Calculated properties

1. Si7C5Ge2 (R3m, #160), at 2 GPa: rVV10 mean atomic volume 13.6 Å³/atom
2. Cd3ZnS2Te2 (R3m, #160), -0.5% biaxial strain in the (0001) plane: r²SCAN mean atomic volume 28.3 Å³/atom
3. Sc5Co4Pd (P4/mmm, #123), -1% biaxial strain in the (001) plane: N12 mean atomic volume 15.0 Å³/atom
4. U2PdC2 (I4/mmm): PBEsol mean atomic volume 15.0 Å³/atom
5. CaHgGe (P63/mmc, #194): LDA mean atomic volume 22.6 Å³/atom
6. Cs4Au2AsP (Amm2), -0.8% uniaxial strain along [100]: PBEsol mean atomic volume 34.3 Å³/atom
7. Pd6AlSb (P4/mmm, #123): PET-OMAD-S (machine-learned potential) mean atomic volume 15.0 Å³/atom
8. Zr3In (P63/mmc): r²SCAN mean atomic volume 22.5 Å³/atom; vs observed: Zr3In (Pm-3m): volume = 22.18 Å³/atom (diffraction)
9. UAl2 (Fd-3m): PET-OMat-S (machine-learned potential) mean atomic volume 19.2 Å³/atom
10. VO2 (Pbcn): vdW-DF mean atomic volume 10.2 Å³/atom; vs observed: VO2 (P21/c): volume = 9.79 Å³/atom (diffraction)
11. HgBiSb (C2/m, #12): r²SCAN mean atomic volume 31.5 Å³/atom
12. Sn2WSe4Te2 (P3m1, #156): r2SCAN+rVV10 mean atomic volume 26.5 Å³/atom
13. Pd2CuSn (P4/mmm): optB88-vdW mean atomic volume 15.8 Å³/atom
14. Al7P2As2Sb3 (R3m, #160): MACE-MPA-0 (machine-learned potential) mean atomic volume 25.0 Å³/atom
15. Mg3TaAu4 (P4/mmm, #123): BLYP mean atomic volume 18.5 Å³/atom
16. Li3LuBi2 (P-3m1, #164): SevenNet-0 (machine-learned potential) mean atomic volume 22.4 Å³/atom